RbZnCO3F (P-6m2) by r²SCAN -> mass density 4.092 g/cm3, avg. NN distance r_NN 1.727 Å, unit-cell edge length a 5.015 Å, unit-cell edge length c 4.283 Å, avg. NN distance at the Rb site (9 neighbors) 2.753 Å
LuTaO4 (P2/c) by GGA-PBE -> mass density 9.139 g/cm3, avg. NN distance r_NN 1.982 Å, unit-cell edge length a 5.034 Å, b-axis lattice constant 5.772 Å, unit-cell edge length c 5.262 Å, β (conventional cell) 93.50 degrees; vs measured: a = 5.237, b = 5.424, c = 5.058 Å (M'-type fergusonite, P2/a, ceramic, P2/a setting, powder XRD, on the paper's own axes); LuTaO4 (phase not stated): density = 9.75 g/cm³
YAgZnP₂ (P3m1) by GGA-PBEsol -> mass density 5.767 g/cm3, avg. NN distance r_NN 2.541 Å, unit-cell edge length a 4.046 Å, unit-cell edge length c 6.581 Å, avg. NN distance at the Y site (12 neighbors) 3.101 Å
NaBaTiBiO₆ (F-43m), ε_[001] = +2%, uniaxial by GGA-PBE -> mass density 6.151 g/cm3, avg. NN distance r_NN 2.176 Å, shortest O–neighbor distance in the first coordination shell 1.965 Å, longest center-to-vertex distance in the O coordination polyhedron 2.141 Å, mean transverse strain ε_trans -0.416 %
HfSiCSn (P3m1) by rev-vdW-DF2 -> mass density 7.896 g/cm3, avg. NN distance r_NN 2.323 Å, unit-cell edge length a 3.213 Å, unit-cell edge length c 23.81 Å, average Hf-site bond length (first coordination sphere) 2.821 Å
RuFe (R-3m) by GGA-PBE (remark: not the ground state) -> mass density 10.20 g/cm3, avg. NN distance r_NN 2.609 Å, unit-cell edge length a 2.639 Å, unit-cell edge length c 12.70 Å, shortest Ru–X distance (X any atom) 2.609 Å
Be₂InN₂Cl (P-6m2) by GGA-PBE -> mass density 4.784 g/cm3, avg. NN distance r_NN 1.978 Å, unit-cell edge length a 3.062 Å, unit-cell edge length c 8.392 Å, avg. NN distance at the In site (6 neighbors) 2.360 Å
CoRhAl (Pmmm) by GGA-PBEsol -> mass density 6.739 g/cm3, avg. NN distance r_NN 2.473 Å, unit-cell edge length a 2.754 Å, b-axis lattice constant 4.107 Å, unit-cell edge length c 4.113 Å, avg. NN distance at the Co site (10 neighbors) 2.703 Å
ScB₂N₃ (Fmm2) by r²SCAN+rVV10 -> mass density 3.044 g/cm3, avg. NN distance r_NN 1.543 Å, unit-cell edge length a 5.786 Å, b-axis lattice constant 8.461 Å, unit-cell edge length c 4.840 Å, avg. NN distance at the Sc site (3 neighbors) 2.050 Å
NbW (Pm-3m) by GGA-PBE -> mass density 13.51 g/cm3, avg. NN distance r_NN 2.806 Å, unit-cell edge length a 3.240 Å, shortest W–X distance (X any atom) 2.806 Å
InGa2BP4 (P3m1) by GGA-PBE -> mass density 4.078 g/cm3, avg. NN distance r_NN 2.264 Å, unit-cell edge length a 3.789 Å, unit-cell edge length c 12.74 Å, average P-site bond length (first coordination sphere) 2.330 Å
VPbSSe₃ (P3m1) by PBE+D3(BJ) -> mass density 6.598 g/cm3, avg. NN distance r_NN 2.623 Å, unit-cell edge length a 3.679 Å, unit-cell edge length c 11.32 Å, avg. NN distance at the Pb site (6 neighbors) 2.717 Å
BiTe (Fm-3m), +1% biaxial strain in the (110) plane by GGA-PBE -> mass density 8.083 g/cm3, avg. NN distance r_NN 3.245 Å, shortest Bi–neighbor distance in the first coordination shell 3.245 Å, longest center-to-vertex distance in the Bi coordination polyhedron 3.285 Å, perpendicular strain ε_⊥ along the (110) normal -1.495 %; vs measured: unstrained BiTe (tsumoite, P-3m1): density = 8.16 g/cm³ (natural mineral, directly measured)
CaSe2 (I4/mmm) by r²SCAN -> mass density 3.968 g/cm3, avg. NN distance r_NN 2.636 Å, unit-cell edge length a 3.959 Å, unit-cell edge length c 10.57 Å, average Se-site bond length (first coordination sphere) 2.428 Å
TiN, ε_[001] = +3%, uniaxial by GGA-PBEsol -> mass density 5.414 g/cm3, avg. NN distance r_NN 2.093 Å, shortest Ti–neighbor distance in the first coordination shell 2.093 Å, longest center-to-vertex distance in the Ti coordination polyhedron 2.166 Å, mean transverse strain ε_trans -0.487 %; vs measured: unstrained TiN (Fm-3m): density = 5.43 g/cm³ (theoretical (fully dense) value)
KCl, (001) biaxial strain, ε = -2.4% by GGA-PBE -> mass density 1.983 g/cm3, avg. NN distance r_NN 3.114 Å, shortest K–neighbor distance in the first coordination shell 3.114 Å, longest center-to-vertex distance in the K coordination polyhedron 3.218 Å, perpendicular strain ε_⊥ along the (001) normal 0.862 %; vs measured: unstrained KCl (sylvite, Fm-3m): density = 1.988 g/cm³ (298 K)